hexagonal CaNi₂Ga (space group P6₃/mmc, #194) / r²SCAN (remark: doubtful) / lattice parameter c: 9.778 Å
β-cristobalite SiO2 (space group I-42d), -1.2% biaxial strain in the (100) plane / HSE / lattice parameter c: 7.248 Å / density: 2.207 g/cm^3 / nearest-neighbor distance averaged over all atoms: 1.609 Å / shortest O–neighbor distance in the first coordination shell: 1.608 Å / distance from O to its farthest first-shell neighbor: 1.610 Å / out-of-plane strain normal to (100): -0.364 %; vs experiment: unstrained SiO2 (hexagonal quartz-like): density 2.65 g/cm³; unstrained SiO2 (β-cristobalite, I-42d): a = 5.07, c = 7.17 Å
anti-CdCl2-type Cs2O (space group R-3m), +3% biaxial strain in the (0001) plane / GGA-PBEsol (remark: doubtful) / lattice parameter c: 20.14 Å / out-of-plane strain normal to (0001): -2.475 %; vs experiment: unstrained Cs2O (R-3m): a = 4.256, c = 18.99 Å (X-ray powder diffraction)
hexagonal Ni₃N, under biaxial strain of +2% in the (101̄0) plane / r²SCAN / lattice parameter c: 4.326 Å / density: 8.067 g/cm^3 / nearest-neighbor distance averaged over all atoms: 1.866 Å / shortest Ni–neighbor distance in the first coordination shell: 1.866 Å / distance from Ni to its farthest first-shell neighbor: 1.886 Å / out-of-plane strain normal to (101̄0): -2.047 %; vs experiment: unstrained Ni3N (P6322): a = 4.63, c = 4.31 Å; unstrained Ni3N (hexagonal, P6322): density 7.66 g/cm³
tetragonal Na₂LiSbSe₄ (space group I4̄, #82) / HSE (remark: doubtful: two programs disagree under PBEsol) / lattice parameter c: 8.896 Å
tetragonal RuAl₂ (space group I4/mmm, #139), under biaxial strain of -1.5% in the (100) plane / r²SCAN / lattice parameter c: 8.312 Å / density: 6.383 g/cm^3 / nearest-neighbor distance averaged over all atoms: 2.575 Å / shortest Ru–neighbor distance in the first coordination shell: 2.575 Å / distance from Ru to its farthest first-shell neighbor: 3.156 Å / out-of-plane strain normal to (100): 1.109 %; vs experiment: unstrained RuAl2 (Fddd): density 6.206 g/cm³ (X-ray)
MgScAlTe4 (space group I-4), -1% uniaxial strain along [110] / HSE / lattice parameter c: 12.68 Å / density: 4.159 g/cm^3 / nearest-neighbor distance averaged over all atoms: 2.678 Å / shortest Sc–neighbor distance in the first coordination shell: 2.798 Å / distance from Sc to its farthest first-shell neighbor: 2.801 Å / average lateral strain: 0.275 %
wakefieldite (YVO₄), under biaxial strain of -2% in the (100) plane / HSE / lattice parameter c: 6.144 Å / density: 4.383 g/cm^3 / nearest-neighbor distance averaged over all atoms: 1.783 Å / shortest V–neighbor distance in the first coordination shell: 1.688 Å / distance from V to its farthest first-shell neighbor: 1.692 Å / out-of-plane strain normal to (100): 1.124 %; vs experiment: unstrained YVO4 (I41/amd): a = 7.116, c = 6.287 Å (powder XRD), density 4.22 g/cm³ (298 K)
tetragonal Co₄Pd (space group I4/mmm, #139), under biaxial strain of +0.75% in the (100) plane / GGA-PBEsol / lattice parameter c: 17.40 Å / density: 9.894 g/cm^3 / nearest-neighbor distance averaged over all atoms: 2.446 Å / shortest Co–neighbor distance in the first coordination shell: 2.419 Å / distance from Co to its farthest first-shell neighbor: 2.642 Å / out-of-plane strain normal to (100): -0.558 %
hexagonal FePdS₂ (space group P6̄m2, #187) / GGA-PBEsol (remark: doubtful) / lattice parameter c: 7.269 Å
tetragonal Zr₃In₂Ga (space group P4/mmm, #123), -1.5% axial strain in the [100] direction / r²SCAN / lattice parameter c: 12.96 Å / density: 7.661 g/cm^3 / nearest-neighbor distance averaged over all atoms: 2.997 Å / shortest Ga–neighbor distance in the first coordination shell: 2.925 Å / distance from Ga to its farthest first-shell neighbor: 3.123 Å / average lateral strain: 0.398 %
hexagonal Ba₂Cu₂PAs (space group P6̄m2, #187), under biaxial strain of +3% in the (101̄0) plane / r²SCAN / lattice parameter c: 9.493 Å / density: 5.557 g/cm^3 / nearest-neighbor distance averaged over all atoms: 2.736 Å / shortest P–neighbor distance in the first coordination shell: 2.399 Å / distance from P to its farthest first-shell neighbor: 2.522 Å / out-of-plane strain normal to (101̄0): -1.675 %